Li2MgHf2N4 in #166; r²SCAN; atomic volume 10 Å³ per atom
HgSbF7 in #62; r²SCAN+rVV10; atomic volume 17 Å³ per atom
Mg16Sb8N23H in #1; r²SCANh; atomic volume 13 Å³ per atom
BaO (barium oxide) in #194; GGA-PBEsol; atomic volume 20 Å³ per atom
ZnAl6SiP8 in #156; r²SCAN; atomic volume 20 Å³ per atom
RhTiVO6 in P21; r²SCAN; atomic volume 11 Å³ per atom
CuAl2-type AgIn2; r²SCAN; atomic volume 22 Å³ per atom [experimental value: volume 22.17 Å³/atom (diffraction)]
Rb7CaSbTe3 in #71; r²SCAN+rVV10; atomic volume 48 Å³ per atom
NiPt3Si4 in #6; GGA-PBEsol; atomic volume 14 Å³ per atom
VO2 (vanadium dioxide) in #87; r²SCAN; atomic volume 12 Å³ per atom [experimental value: VO2 (P21/c): volume 9.79 Å³/atom (diffraction)]
BaThSc2IrGeN in #129; r²SCAN; atomic volume 22 Å³ per atom
CsLi2Bi in P-3m1; r²SCAN+rVV10; atomic volume 32 Å³ per atom
K2BaV2(PO4)4 in #12; r²SCAN+U; atomic volume 14 Å³ per atom
Hf3TiWC5 in #8; r²SCAN; atomic volume 12 Å³ per atom
NiZnSb in #129; r²SCAN; atomic volume 17 Å³ per atom
In2Ti4N3 in #166; r²SCAN; atomic volume 13 Å³ per atom